Computed values

Formula; Symmetry; Case; observed; Theory; Volume [Å³ per atom]
AlTaC2; P3m1, trigonal; -; -; PET-OMat-S (machine-learned potential); 12
L12 TiZn3; Pm-3m, cubic; -; volume 15.20 Å³/atom (diffraction); r2SCAN+rVV10; 14
NbZr2O6; P-3m1; +1.2% biaxial strain in the (0001) plane; -; WC; 11
MoNiAl2; Fm-3m, cubic; -; -; DFT (PBE); 14
NaSbTe2; P3m1, trigonal; -; -; BLYP; 44
MgCdCo4O8; F-43m, cubic; -0.75% equibiaxial strain in (110); -; CHGNet 0.3.0 (machine-learned potential); 10
InGa2N3; Cmc21, orthorhombic; under uniaxial strain of -1% in the [100] direction; -; PET-OMAD-S (machine-learned potential); 13
TiAg2; I4/mmm, tetragonal; at 9 GPa; -; optB88-vdW; 16
Ga2NP; P3m1, trigonal; at 5 GPa; -; SevenNet-l3i5 (machine-learned potential); 15
RuRh; R-3m; -; -; DFT (PBEsol); 13
CoNi2Cu2; R3m, rhombohedral; -; -; EAM (force field); 11
K3CoV2O8; C2/m, monoclinic; -; -; PBE+U; 15
Sr2RuSnO6; I4/m, tetragonal; -; -; DFT (PBEsol); 13
BaMg2P2; P-3m1; -; -; PET-OMat-S+D3(BJ) (machine-learned potential); 24
CuPt-ordered InP0.5As0.5; -; -; -; DFT (PBEsol); 27
YRe2SiC; Cmcm, orthorhombic; -; -; SevenNet-0 (machine-learned potential); 16
AlSb (aluminum antimonide); I-4m2, tetragonal; -; AlSb (F-43m): volume 28.86 Å³/atom (diffraction); r2SCAN+D3(BJ); 23
ScAlO3 (scandium aluminate); R32, rhombohedral; +0.75% equibiaxial strain in (10-10); unstrained ScAlO3 (Pnma): volume 9.30 Å³/atom (293 K, diffraction); rigid-ion Morse (force field); 10
Sr2ZrTiO6; P4mm, tetragonal; -; -; DFT (PBEsol); 13
Co3PtPd8Ni4; R3m, rhombohedral; -; -; DFT (PBEsol); 13
WVSi2; Pmm2; -; -; PET-OMAD-S (machine-learned potential); 14
Ba2GdRuO6; C2/m, monoclinic; -; -; PBE+U; 15
Au4N3Br2Cl; C2, monoclinic; under uniaxial strain of +3% in the [100] direction; -; DFT (PBE); 21
CuNi4FeS8; F-43m, cubic; -; -; DFT (PBEsol); 15